{"formula": "Ba5Nb4O15", "sg": "P-3m1", "xc": "LAK", "formation enthalpy [eV per atom]": -3.2}
{"formula": "kamiokite (Fe2Mo3O8)", "xc": "B3LYP", "formation enthalpy [eV per atom]": -2.0}
{"formula": "Pd2Ga", "sg": "Pnma", "xc": "BEEF-vdW", "formation enthalpy [eV per atom]": -0.6, "experiment": "formation enthalpy -193.2 kJ/mol (powder, direct synthesis calorimetry)"}
{"formula": "NaBaP3O9", "sg": "#19", "xc": "DFT (PBEsol)", "formation enthalpy [eV per atom]": -2.5}
{"formula": "lanthanum copper oxysulfide (LaCuOS)", "sg": "#129", "xc": "RPBE", "formation enthalpy [eV per atom]": -1.9}
{"formula": "lithium borohydride (LiBH4)", "sg": "#62", "xc": "DFT (PBEsol)", "formation enthalpy [eV per atom]": -0.3, "experiment": "formation enthalpy -190.8 kJ/mol (298 K)"}
{"formula": "szomolnokite (FeSO4·H2O)", "xc": "BEEF-vdW", "formation enthalpy [eV per atom]": -1.2, "experiment": "formation enthalpy -1243 kJ/mol for FeH2SO5 (298.15 K, compiled experimental value)"}
{"formula": "chalcopyrite cadmium tin arsenide", "sg": "#122", "xc": "HSE06 hybrid DFT", "formation enthalpy [eV per atom]": -0.2, "experiment": "formation enthalpy -60.7 kJ/mol"}
{"formula": "barium titanium germanate (Ba2TiGe2O8)", "sg": "#35", "xc": "BLYP", "formation enthalpy [eV per atom]": -2.6}
{"formula": "Cs2CuNbSe4", "sg": "#70", "xc": "r2SCAN-L", "formation enthalpy [eV per atom]": -1.1}
{"formula": "Ni2HfGa", "sg": "#225", "case": "r²SCAN-relaxed geometry", "xc": "RPA", "formation enthalpy [eV per atom]": -0.6}
{"formula": "beta-sodium disulfide", "xc": "r2SCAN meta-GGA", "formation enthalpy [eV per atom]": -1.0, "experiment": "formation enthalpy -398 kJ/mol (powder, 298.15 K, experimental value quoted from the National Bureau of Standards tables)"}
{"formula": "HoMnO3", "sg": "P63cm", "xc": "vdW-DF2", "formation enthalpy [eV per atom]": -3.0}
{"formula": "rutile osmium dioxide", "xc": "HSE06 hybrid DFT", "formation enthalpy [eV per atom]": -0.9, "experiment": "formation enthalpy -70.4 kcal/mol (298 K)"}
{"formula": "LaIr2", "sg": "Fd-3m", "xc": "PET-MAD (a learned potential that was trained on r2SCAN), at its own relaxed structure and not DFT's", "formation enthalpy [eV per atom]": -0.7}
{"formula": "LiH", "sg": "Fm-3m", "xc": "PBE+D3", "formation enthalpy [eV per atom]": -0.5, "experiment": "formation enthalpy -90.5 kJ/mol (fcc)"}
{"formula": "selenium tetrachloride (SeCl4)", "sg": "#15", "xc": "DFT (PBEsol)", "formation enthalpy [eV per atom]": -0.4, "experiment": "formation enthalpy -46.2 kcal/mol"}
{"formula": "CsTi3Bi5", "sg": "#191", "xc": "revPBE+D3", "formation enthalpy [eV per atom]": -0.3}
{"formula": "RbCuZrSe3", "sg": "#63", "xc": "revPBE+D3", "formation enthalpy [eV per atom]": -1.1}
{"formula": "wolframite-type manganese tungstate", "xc": "LAK", "formation enthalpy [eV per atom]": -2.4, "experiment": "formation enthalpy -1305 kJ/mol, or -2.254 eV/atom (monoclinic, 298 K)"}
{"formula": "perovskite europium manganite", "xc": "LAK", "formation enthalpy [eV per atom]": -2.7}
{"formula": "potassium tetraborate (K2B4O7)", "sg": "#2", "xc": "rev-vdW-DF2", "formation enthalpy [eV per atom]": -2.5, "experiment": "K2B4O7 (phase not stated): formation enthalpy -796.9 kcal/mol, or -2.658 eV/atom (polycrystal, 298 K, solution calorimetry)"}
{"formula": "Zr2InC MAX phase", "sg": "#194", "xc": "r2SCAN meta-GGA", "formation enthalpy [eV per atom]": -0.8}
{"formula": "rhenium trichloride (ReCl3)", "sg": "#166", "xc": "HSEsol", "remark": "it relaxed far from the starting structure", "formation enthalpy [eV per atom]": -0.8, "experiment": "formation enthalpy -264 kJ/mol (298 K)"}
{"formula": "vacancy-ordered double perovskite rubidium hexabromostannate", "sg": "#225", "xc": "HSE06 hybrid DFT", "formation enthalpy [eV per atom]": -1.3}
{"formula": "Cd4P2I3", "sg": "#61", "xc": "revPBE+D3", "formation enthalpy [eV per atom]": -0.3}
{"formula": "lanthanum tritelluride (LaTe3)", "sg": "#63", "xc": "r2SCAN meta-GGA", "formation enthalpy [eV per atom]": -1.2}
{"formula": "CsSbSe2", "sg": "P21/c", "xc": "vdW-DF-cx", "formation enthalpy [eV per atom]": -0.7}
{"formula": "zinc aluminate spinel", "sg": "#227", "xc": "DFT (PBEsol)", "formation enthalpy [eV per atom]": -2.7, "experiment": "formation enthalpy -493.6 kcal/mol (gahnite, 298 K)"}
{"formula": "Ba2YCu3O7", "sg": "Pmmm", "xc": "rev-vdW-DF2", "formation enthalpy [eV per atom]": -2.0, "experiment": "formation enthalpy -2660 kJ/mol (solution calorimetry)"}
{"formula": "spinel manganese thiochromite", "sg": "#227", "xc": "rev-vdW-DF2", "formation enthalpy [eV per atom]": -0.8}
{"formula": "alpha-sodium thioantimonate", "xc": "rev-vdW-DF2", "formation enthalpy [eV per atom]": -0.8}